Simulation summary

PBE+D3(BJ) gives InGaSe2 (P-3m1) a hole mass (harmonic mean over directions) of 0.139 m_e, a shear modulus (Hill average) of 16.01 GPa, a Young's modulus (Hill average) of 40.38 GPa, an elastic constant C11 of 73.91 GPa and an elastic constant C12 of 22.40 GPa.

PBE predicts that orthorhombic BaCeNCl3 (Ima2, no. 46) (+1.2% biaxial strain in the (001) plane) has a lattice constant a of 6.297 Å, a lattice constant b of 6.919 Å, a lattice constant c of 14.70 Å, a density of 4.125 g/cm³, a mean distance to the nearest neighbour of 2.684 Å and a shortest distance from N to its first shell of neighbours of 2.122 Å.

MACE-MPA-0 (machine-learned potential) predicts that a sheet of GaTe (+1.2% biaxial strain in its plane) has a lowest optical phonon at the zone centre (negative if imaginary) of 44.35 cm⁻¹.

PBEsol gives a sheet of Ge2SSe (-1% biaxial strain in its plane) an ionization energy of 4.24 eV.

PBEsol predicts that monoclinic ordered Sc0.6Al0.4N (C2/m, no. 12) (-1.5% biaxial strain in the (100) plane) (remark: doubtful: the gap is so narrow that the bands may be inverted) has a mean electron effective mass of 0.28 m_e.

PBE gives orthorhombic AuSn8Sb (C222, no. 21) (-1.6% biaxial strain in the (001) plane) a volume of 28.0 Å³/atom.

PBEsol gives orthorhombic Pd3Ag3Sn2 (Pmm2, no. 25) a density of 10.91 g/cm³, a mean distance to the nearest neighbour of 2.806 Å, a lattice constant a of 4.652 Å, a lattice constant b of 5.816 Å, a lattice constant c of 4.951 Å and a mean distance from the Ag site to its 12 nearest neighbours of 2.878 Å.

LDA gives orthorhombic InSbTe3 (Immm, no. 71) a volume of 30.0 Å³/atom.

GFN1-xTB (tight binding) gives wurtzite AlP (P63mc, no. 186) a shear modulus (Hill average) of 37.04 GPa, a Young's modulus (Hill average) of 94.19 GPa, an elastic constant C11 of 122.6 GPa, an elastic constant C12 of 48.25 GPa, an elastic constant C13 of 33.94 GPa and an elastic constant C33 of 140.7 GPa.

MACE-MPA-0 (machine-learned potential) gives Au3TaS2Te2 (Cmm2) (-0.8% biaxial strain in the (010) plane) an energy relative to the unstrained cell of 0.428 meV/atom and a mean in-plane stress, positive in tension of -0.309 GPa.

PBE gives orthorhombic ordered Ba0.5Sr0.5ZrO3 (Imm2, no. 44) a mean electronic relative permittivity of 4.744 and a long-wavelength refractive index (mean over directions) of 2.178.

When unstrained SbI3 (R-3) is measured, the band gap is 2.3 eV. r2SCAN+D3(BJ) gives rhombohedral SbI3 (R-3, no. 148) (on the lattice of AsI3) a computed band gap of 2.17 eV.

WC gives TaOsHgZn (P4mm) (at 8 GPa) a density of states within about 0.2 eV of the Fermi level of 0.506 states/eV per atom and a mean Fermi velocity of 4.497 10⁵ m/s.

MACE-MPA-0+D3(BJ) (machine-learned potential) predicts that Bi2Ru2O7 (Fd-3m) has a volume of 12.6 Å³/atom.

r2SCAN predicts that a sheet of Sn2CO2 (+3% biaxial strain in its plane) has a computed smallest direct gap of 1.273 eV.

PET-MAD-S 1.6 (machine-learned potential) predicts that TiTaAl4 (Amm2) (-2% uniaxial strain along [010]) has a volume of 15.6 Å³/atom.

Measurements on AgGaO2 (Pna21) find a band gap of 2.19 eV (powder). r2SCAN predicts that tetragonal AgGaO2 (I-42d, no. 122) has a computed smallest direct gap of 0.489 eV.

PBEsol gives rhombohedral Cd5Sn (R32, no. 155) a formation energy of 0.06 eV/atom.

In experiments on InBr (Cmcm), the volume is 32.67 Å³/atom (diffraction). PBE gives orthorhombic InBr (Cmcm, no. 63) a volume of 34.2 Å³/atom.

r2SCAN+SOC predicts that cubic WRu2Al (Fm-3m, no. 225) (on the lattice of NbRu2Al) has a density of states within about 0.2 eV of the Fermi level of 1.060 states/eV per atom and a mean Fermi velocity of 2.062 10⁵ m/s.

CHGNet 0.3.0 (machine-learned potential) gives Hf2N (P42/mnm) (+1% uniaxial strain along [001]) an energy relative to the unstrained cell of 0.666 meV/atom and a uniaxial stress, positive in tension of 1.310 GPa.

PBEsol gives tetragonal Sr2CeWS6 (P4/mmm, no. 123) (at 8 GPa) (remark: doubtful) a net magnetic moment of 0.00 μB/atom.

PBEsol gives rhombohedral MnGeO3 (R3c, no. 161) (at 10 GPa) (remark: not the ground state) a net magnetic moment of 1.00 μB/atom.

PBE predicts that monoclinic InGaS3 (C2/m, no. 12) (+2% biaxial strain in the (100) plane, other dimensions held) has a mean electron effective mass of 0.10 m_e.